Simulation summary

rev-vdW-DF2 run on HRhS2 (Pmn2_1) finished: directional harmonic mean hole mass ⟨1/mh*⟩⁻¹ = 0.880 m₀
r²SCAN+D3(BJ) run on ThSi2-type YSi2 (I4_1/amd) finished: cell volume per atom = 19 Å³ per atom [lab value: YSi2 (P6/mmm): volume = 17.53 Å³/atom (diffraction)]
r2SCAN run on LiNbIrAl (P-42m), +0.8% biaxial strain in the (100) plane finished: c lattice constant = 6.121 Å, mass per unit volume = 8.904 g/cm3, mean nearest-neighbour distance = 2.622 Å, shortest Al–neighbor distance in the first coordination shell = 2.607 Å, maximum first-shell Al–neighbour separation r_max = 3.143 Å, ε⊥ (normal to the (100) plane) = -0.810 %
r²SCAN+D3(BJ) run on SbPTe3 (C2/m) finished: mass per unit volume = 5.846 g/cm3, mean nearest-neighbour distance = 2.731 Å, a-axis lattice constant = 14.59 Å, b-axis length = 4.080 Å, c lattice constant = 10.30 Å, lattice angle β of the conventional cell = 97.12 degrees